Calculated properties

Formula & Symmetry & Case & Method & Remark & Result & measured \\
\hline
monoclinic Ti$_3$IrSi$_4$ & Pm & +1% biaxial (001) strain at constant perpendicular cell length & MACE-MPA-0 (machine-learned potential) & - & total energy per atom referenced to zero strain 2.953 meV per atom; mean biaxial stress (tension positive) 3.184 GPa & - \\
YAu2Si2 & I4/mmm & - & r²SCAN & - & density of electronic states g(E) within roughly 0.2 eV on either side of the Fermi level 0.222 states/eV per atom & - \\
Ga2AlInO6 & R3 & - & r²SCAN & - & calculated E$_{gap}$ 3.37 eV & - \\
orthorhombic TiWO$_5$ & Amm2 & - & PBEsol & - & formation enthalpy -2.51 eV atom⁻¹ & - \\
orthorhombic PHF$_2$ & P2$_1$2$_1$2$_1$ & (001) biaxial strain, ε = +2% & PET-MAD-S 1.6+D3(BJ) (machine-learned potential) & - & mean atomic volume 13.5 A^3/atom & - \\
tetragonal Fe$_2$Co$_2$Pt$_3$ & I4mm & - & EAM (force field) & doubtful: it relaxed to a cell whose proportions differ from the given one's by over 8% & lowest zone-center optical phonon frequency (negative if imaginary) 68.91 1/cm & - \\
HfMoN2 & P-3m1 & - & PBE & - & mass density 11.39 g cm⁻³; mean nearest-neighbor separation 2.229 Å; lattice parameter a 2.962 Å; c-axis lattice parameter 5.805 Å & - \\
monoclinic PbSi$_5$C$_5$Sn & Pm & - & SevenNet-l3i5 (machine-learned potential) & - & lowest zone-center optical phonon frequency (negative if imaginary) -33.67 1/cm & - \\
defect chalcopyrite HgAl$_2$Te$_4$ & - & at 2 GPa & PBE0 & - & calculated E$_g$^dir 2.825 eV & - \\
orthorhombic HfTi$_2$VSi$_4$ & Pmm2 & at 2 GPa & WC & - & density of electronic states g(E) within roughly 0.2 eV on either side of the Fermi level 0.549 states/eV per atom & - \\
LaPd3B & Pm-3m & at 16 GPa & PBE & - & mean atomic volume 15.6 A^3/atom & LaPd3B (Pm-3m) at ambient pressure: volume = 15.13 Å³/atom (diffraction) \\
rhombohedral ordered In$_{0.8}$Al$_{0.2}$P & R3m & - & SevenNet-0+D3(BJ) (machine-learned potential) & - & bulk modulus B 67 GPa & - \\